According to r2SCAN meta-GGA, RaRhP in P213 has a modulus of rigidity of 33 GPa and a Young's modulus of 86 GPa.
According to r²SCAN+rVV10, KTeF5 in Pbcm has a mean atomic volume of 16 Å3/atom. As measured, it has a volume of 17.48 Å³/atom (diffraction).
According to Boltzmann equation in r²SCAN, Hf1 N2 Zn1 in P3m1 has a coherence fraction κC/(κP + κC) at 300 K from r2SCAN BTE calculations of 2.00 %, a ratio of largest to smallest principal lattice thermal conductivity at 300 K from the phonon Boltzmann equation at the r²SCAN level of 1.35, a κ_lat along the lowest-conductivity axis (T = 300 K, BTE, r²SCAN) of 7.00 W/mK, an average phonon broadening relative to mode frequency at 300 K from the BTE with the r2SCAN functional of 3.30 % and an orientationally averaged κ_lat at 300 K from r2SCAN of 8.64 W/mK.
At the Boltzmann equation in r²SCAN level, Al1 Cu1 S1 Se1 in I2₁2₁2₁ shows a coherence fraction κC/(κP + κC) at 300 K from r2SCAN BTE calculations of 2.36 %, a ratio of largest to smallest principal lattice thermal conductivity at 300 K from the phonon Boltzmann equation at the r²SCAN level of 1.05, a lowest directional κL at 300 K (r2SCAN) of 5.03 W/mK, an average phonon broadening relative to mode frequency at 300 K from the BTE with the r2SCAN functional of 2.72 % and a lattice thermal conductivity (κxx + κyy + κzz)/3 at 300 K (r2SCAN, BTE) of 5.16 W/mK.